Simulation summary

DFT-r2SCAN gives MnTe (Cmc2₁) ((100) plane strained biaxially by +2.4%, remaining dimensions unchanged) a net magnetic moment of 0.0 μB per atom. DFT-r2SCAN predicts that InAl₂GaAsBi₃ (Pm) (under 2 GPa) has a volume of 30 Å³ per atom. MACE-MPA-0 (machine-learned potential) predicts that Ni2AuAg (Fm-3m) (remark: without LO-TO splitting) has a highest zone-center phonon frequency of 175 cm⁻¹. DFT-r2SCAN predicts that ZnGaSnSb₃ (Imm2) has a volume of 31 Å³ per atom. DFT-PBEsol gives In₂Ga₅As₇ (R3m) (remark: without LO-TO splitting) a highest zone-center phonon frequency of 268 cm⁻¹. DFT-HSE06 gives bct Si (I4/mmm) a calculated band gap of 0.8 eV. As measured, Si (diamond cubic, Fd-3m) has a band gap of 1.17 eV (0 K, photoluminescence). DFT-r2SCAN predicts that In₂Ga₂PSb₃ (P3m1) (-1.6% uniaxial deformation along [0001]) has a mean transverse strain of 0.355 %. DFT-r2SCAN predicts that Ta₃Mn₂Fe (P4/mmm) has a volume of 14 Å³ per atom. DFT-HSE06 predicts that ordered Sc₀.₅Al₀.₅N (I4₁/amd) (under 8 GPa) has a calculated band gap of 2.1 eV. PBEsol+DMFT predicts that HfV₂N (P4/nmm) has a largest lasting moment of a d shell in the paramagnet of 0.438 μB, a largest instantaneous moment of a d shell of 1.933 μB and a mass enhancement of the quasiparticles of 1.348. DFT (LDA) predicts that KMgBiBr₆ (P312) has an elastic constant C13 of 13.69 GPa, an elastic constant C33 of 18.16 GPa, an elastic constant C44 of 7.80 GPa, a Poisson's ratio (Hill average) of 0.347, a longitudinal speed of sound in a polycrystal of 2.538 km/s and a transverse speed of sound in a polycrystal of 1.229 km/s. GLLB-SC predicts that YGaN₂ (P4̄m2) has a calculated smallest direct gap of 2.751 eV.